Simulation summary

Q: What does revPBE+D3 give for PbFeO(BO₃) (Pnma, orthorhombic) (remark: D3 may have made this false)?
A: The lattice constant a is 6.627 Å, the lattice constant b is 5.956 Å and the lattice constant c is 8.802 Å.
In experiments on PbFeO(BO3) (Pnma), a = 7.009, b = 5.941, c = 8.334 Å (293 K, diffraction, on the paper's own axes).

Task: estimate the vdW-DF-cx result for BaMnO₃ (P6₃mc, hexagonal) (remark: without LO-TO splitting).
Answer: highest zone-center phonon 660 cm⁻¹
When it is measured, the highest zone-centre phonon is 663 cm⁻¹ (polycrystal, 300 K, infrared reflectivity).